1. CaCr2HfO6 in R3, substitutional Mn on the Cr site (site 1 of 2), 1 in 8: DD-r2SCANH (remark: doubtful) computed largest energy gap near the Fermi level 2.403 eV
2. digallium pentatelluride (Ga2Te5) in I4/m: HISS computed largest energy gap near the Fermi level 1.772 eV, computed ε(lowest unoccupied) − ε(highest occupied) 1.772 eV [measured: Ga2Te5 (I4/m): smallest direct gap 1.36 eV (film, optical absorption corrected for scattering)]
3. Cd3ZnS3Se in Amm2, substitutional Mn on the Zn site, 1 in 4: PBE0 computed largest energy gap near the Fermi level 2.495 eV, computed ε(lowest unoccupied) − ε(highest occupied) 2.495 eV, net spin magnetisation per cell 5 μ_B, largest atomic spin magnetic moment 4.509 μ_B
4. Ga7N3As4 in R3: B3LYP computed largest energy gap near the Fermi level 1.575 eV, computed ε(lowest unoccupied) − ε(highest occupied) 1.575 eV